Calculated properties

When the (110) face of zinc-blende ZnS (F-43m, No. 216) is calculated with r2SCAN meta-GGA, the IP is 6.31 eV. Measurements on the (110) surface of ZnS (F-43m) find an ionisation energy of 7.5 eV ((110) face, photoemission).
When Lu3Al2B3O12 (Ia-3d, No. 230) is calculated with r2SCAN meta-GGA, the pressure derivative of the average refractive index (dn/dP) is 0.10 10⁻³ per GPa, the stress-optical constant C_max is 1.47 per TPa, the maximum M2 (longitudinal acoustic mode) is 0.08 10⁻¹⁵ s³/kg and the maximum n⁷p²/(ρv) for Brillouin scattering is 6.1 10⁻⁹ m² s/kg.
We ran r2SCAN meta-GGA on NiCu2ZnGa (I4mm, No. 107) and found that its cell volume per atom is 12.1 A^3/atom.
When the (001) surface of YPS (Pnma) is calculated with r2SCAN meta-GGA, the surface energy σ is 0.52 J m⁻².